Simulation summary

1. AgRuO4 (space group P-1): r2SCAN meta-GGA net magnetization 0.00 Bohr magnetons per atom
2. Fr2PuO4 (space group I4/mmm): r2SCAN+U net magnetization 0.00 Bohr magnetons per atom
3. Fe15Ir (space group Pm-3m): r2SCAN meta-GGA net magnetization 2.56 Bohr magnetons per atom
4. K2CrU2Se6 (space group C2/m): r2SCAN+rVV10 net magnetization 0.73 Bohr magnetons per atom
5. V3Zn3Al (space group P63/m): r2SCAN meta-GGA net magnetization 0.00 Bohr magnetons per atom
6. PuO2(NO3) (space group Imm2): r2SCAN+rVV10 net magnetization 0.00 Bohr magnetons per atom
7. Cu5(SeO3)4Cl2 (space group P21/c): r2SCAN meta-GGA net magnetization 0.00 Bohr magnetons per atom
8. KLi2MoF6 (space group C2): r2SCAN+U net magnetization 0.30 Bohr magnetons per atom
9. 6H-BaCrO3 (space group P63/mmc): r2SCAN+U net magnetization 0.00 Bohr magnetons per atom
10. RbCoAsO4 (space group R-3): r2SCAN+U net magnetization 0.00 Bohr magnetons per atom
11. ScFePH (space group P4/nmm): r2SCAN meta-GGA net magnetization 0.00 Bohr magnetons per atom
12. La6GeS4 (space group Cmcm): r2SCAN+rVV10 net magnetization 0.09 Bohr magnetons per atom
13. Cs2Ag2NpTe4 (space group C2/m): r2SCAN+rVV10 net magnetization 0.00 Bohr magnetons per atom
14. AgCu2Cl6 (space group P-1): r2SCAN+rVV10 net magnetization 0.33 Bohr magnetons per atom
15. Zr3RuCu2 (space group P4/mmm): r2SCAN meta-GGA net magnetization 0.18 Bohr magnetons per atom
16. K3Tl3MnO8 (space group R-3m): r2SCAN meta-GGA net magnetization 0.00 Bohr magnetons per atom
17. Mn5Fe5Si2C2 (space group Cmcm): r2SCAN meta-GGA net magnetization 1.31 Bohr magnetons per atom
18. Tl3MoCl7 (space group Cm): r2SCAN+U+rVV10 net magnetization 0.00 Bohr magnetons per atom
19. Cu4O(PO4)2 (space group Pnma): r2SCAN meta-GGA net magnetization 0.00 Bohr magnetons per atom
20. K2NaCu2Cl6 (space group C2/m): r2SCAN+U+rVV10 net magnetization 0.09 Bohr magnetons per atom
21. Sc8NiIn3 (space group P63mc): r2SCAN meta-GGA net magnetization 0.00 Bohr magnetons per atom
22. HfZrRuIr (space group F-43m): r2SCAN meta-GGA net magnetization 0.17 Bohr magnetons per atom
23. Ba2Ca4Rh (space group I4/mmm): r2SCAN meta-GGA net magnetization 0.15 Bohr magnetons per atom
24. Mo2Cr3C2 (space group C2/m): r2SCAN meta-GGA net magnetization 0.11 Bohr magnetons per atom
25. K4IrO4 (space group C2/m): r2SCAN meta-GGA net magnetization 0.00 Bohr magnetons per atom
26. Sr3MnBr8 (space group C222): r2SCAN+U+rVV10 net magnetization 0.42 Bohr magnetons per atom
27. CaMnRh (space group P4/nmm): r2SCAN meta-GGA net magnetization 0.00 Bohr magnetons per atom
28. KAg2OsCl8 (space group P-1): r2SCAN+rVV10 net magnetization 0.00 Bohr magnetons per atom
29. UCu2Si2 (space group I4/mmm): r2SCAN meta-GGA net magnetization 0.00 Bohr magnetons per atom; vs measured: net moment = 0.35 μB/atom (at 2 K, by magnetisation measurements, on a single crystal)
30. K3AgCu2Br8 (space group P-3m1): r2SCAN+rVV10 net magnetization 0.00 Bohr magnetons per atom
31. Na2CaVO(PO4)2 (space group Pnma): r2SCAN+U net magnetization 0.07 Bohr magnetons per atom
32. Co4IrAl5 (space group P4/mmm): r2SCAN meta-GGA net magnetization 0.00 Bohr magnetons per atom